Calculated properties

hexagonal W$_{5}$B$_{21}$ in P6$_{3}$/m by BLYP => E$_{form}$ -0.18 eV atom⁻¹
CsCl-type FeAl by r²SCANh (remark: in its own antiferromagnetic order) => magnetic moment per atom 0.00 μ_B/atom
monoclinic HfO2 in P21/c, on the r2SCAN structure by QSGW with the vertex => theoretical lowest direct bandgap 7.01 eV; vs measured: smallest direct gap = 5.61 eV (monoclinic, powder, 300 K, diffuse reflectance)
bcc Mo by PBE => lattice parameter along the a axis 3.161 Å; vs measured: a = 3.147 Å (bcc, high-purity compact metal)
greenockite (CdS) by r²SCAN0 => maximum phonon frequency at Γ with the non-analytical term correction 306 cm⁻¹; vs measured: zone-centre LO phonon = 307 cm⁻¹ (wurtzite, E1, Raman spectroscopy)
wolframite InTaO4 in P2/c by HSE06 => theoretical lowest direct bandgap 5.52 eV
mullite-type Bi$_{2}$Ga$_{4}$O$_{9}$ by r²SCAN+D3 => E$_{form}$ -1.88 eV atom⁻¹
rock-salt SmS in Fm$\bar{3}$m, 4f electrons in the valence by HSE06 => volume 26.8 Å^3/atom; vs measured: volume = 23.15 Å³/atom (diffraction)